DFT results

TlAgS (space group P4/nmm) by HISS -> calculated energy gap 1.40 eV
In4GaAs4Sb (space group R3m), on the lattice of In4GaP4Sb by DFT (PBEsol) -> lowest zone-center optical phonon frequency (negative if imaginary) 17.87 cm^-1
phenacite-type Ge3N4 by r2SCAN+D3(BJ)-ATM -> volume per atom 12.3 Å³/atom
SrZnCdF6 (space group P312) by MN15 -> calculated energy gap 8.24 eV
ordered Zr0.5Ti0.5S3 (space group Pm) by SevenNet-0+D3(BJ) (machine-learned potential) -> ω_max(Γ) of the simulation cell 561.7 cm^-1, E_mix (ref. ZrS3 and TiS3, both P21/m) 13.14 meV atom⁻¹
Zn2SO (space group Pm) by HSE06 hybrid DFT -> ω_max(Γ) of the simulation cell 495.8 cm^-1, E_mix (ref. ZnO and ZnS, both R3m) 83.47 meV atom⁻¹
K2NaAgO2 (space group P-4m2) by OFR2 -> volume per atom 16.5 Å³/atom
SnGeSeTe (space group P21/m) by r2SCAN+rVV10 -> a-axis length 4.822 angstrom, unit-cell parameter b 4.097 angstrom, lattice constant c 11.41 angstrom, ρ 5.865 g/cm3, average distance from each atom to its closest neighbor 2.693 angstrom, conventional-cell β 90.59 deg
Ti3RuCN (space group Imm2) by DFT (PBEsol) -> longitudinal wave velocity of the polycrystalline aggregate 7.197 km/s, S-wave velocity of the polycrystalline material 3.993 km/s, Debye temperature derived from elastic moduli 574.8 K
Ba2CuO3 (space group Immm), -0.75% biaxial strain in the (001) plane by MACE-MPA-0 (machine-learned potential) -> volume per atom 17.3 Å³/atom
Ag2SrGeCl6 (space group R3) by B3PW91 -> calculated minimum direct energy gap 4.757 eV
Ti4NiPd (space group P4/mmm) by HSE06 hybrid DFT -> DOS near E_F (about ±0.2 eV) 0.506 states/eV per atom
Zr4InSnN2 (space group P-6m2) by r2SCAN meta-GGA -> E_form -1.23 eV per atom
K2LiTlI4 (space group P2/m) by DFT (PBEsol) -> volume per atom 38.4 Å³/atom
NaIn2I3 (space group Immm), -3% biaxial strain in the (010) plane by DFT (PBEsol) (remark: without LO-TO splitting) -> top zone-centre optical mode 159 cm^-1
B2PAs (space group P-4m2), +3% shear strain between [100] and [001] by r2SCAN meta-GGA -> average distance from each atom to its closest neighbor 1.986 angstrom, shortest center-to-vertex distance in the As coordination polyhedron 2.034 angstrom, maximum first-shell bond length around arsenic 2.072 angstrom
LaAu2Ag2 (space group I4/mmm) by HSE06 hybrid DFT (remark: without LO-TO splitting) -> top zone-centre optical mode 141 cm^-1
Cd2Zn3S2Se3 (space group Imm2), +0.5% biaxial strain in the (001) plane by r2SCAN meta-GGA -> maximum first-shell bond length around selenium 2.631 angstrom, strain perpendicular to the (001) plane -0.634 %
Ti5In (space group P-62m), +1% biaxial strain in the (0001) plane, other dimensions held by DFT (PBEsol) -> calculated energy gap 0.00 eV
Mg2Ge2P3Bi (space group C2) by r2SCAN+SOC -> E_form -0.25 eV per atom
Y3LuO8 (space group Cm) by DFT (PBEsol) (remark: doubtful) -> hole eff. mass (directional harmonic avg.) 2.124 m₀
Zr2CS MAX phase, +3% biaxial strain in the (10-10) plane by PET-OMat-S (machine-learned potential) -> volume per atom 16.2 Å³/atom [expt.: unstrained Zr2CS (P63/mmc): volume 15.12 Å³/atom (diffraction)]
CaPdAg (space group Imma) by r2SCAN meta-GGA -> volume per atom 20.1 Å³/atom
KNaCu2Se2 (space group P-3m1) by r2SCAN meta-GGA -> volume per atom 21.9 Å³/atom